Computed values

ScInPbBr$_{6}$ (space group P312) / DFT (r2SCAN) (remark: without LO-TO splitting) / highest-frequency Γ mode without LO–TO splitting 223 1/cm
zinc-blende boron phosphide (space group F-43m) / DFT (r2SCAN) / calculated bandgap energy 1.44 eV; vs measured: band gap = 2.0 eV (300 K)
Zr4Ni4Si3Ge (space group Pm) / DFT (r2SCAN) / ⟨d$_{NN}$⟩ (Ni site, 4-fold coordination) 2.413 angstrom
hexagonal ditantalum nitride (space group P-31m), uniaxially strained by -2.4% along [1-100] / DFT-PBEsol / calculated bandgap energy 0.00 eV; vs measured: unstrained Ta2N (phase not stated): band gap = 0 eV (metallic, no gap)
BaMgAgGa (space group R3m) / PET-OMAD-S (machine-learned potential) / mean atomic volume 27.6 A^3/atom
TaW$_{7}$ (space group C2/m), +1.6% strain along [100], no Poisson relaxation / hybrid DFT (HSE06) / electronic DOS in a window of about ±0.2 eV centered on the Fermi energy 0.274 states/eV per atom / E$_{strained}$ − E$_{unstrained}$ 5.927 meV per atom / stress along the uniaxial loading direction (positive for tension) 6.932 GPa
Fe11Si (space group Cmmm) / DFT-PBEsol / electronic DOS in a window of about ±0.4 eV centered on the Fermi energy 0.886 states/eV per atom / degree of spin polarisation around E$_{F}$ 16.67 % / maximum atom-resolved spin moment 2.394 μ_B
In$_{3}$GaAs$_{2}$Sb$_{2}$ (space group Pmm2), +3% equibiaxial strain in (001) / hybrid DFT (HSE06) (remark: doubtful: the gap is so narrow that the bands may be crossed or inverted) / calculated bandgap energy 0.10 eV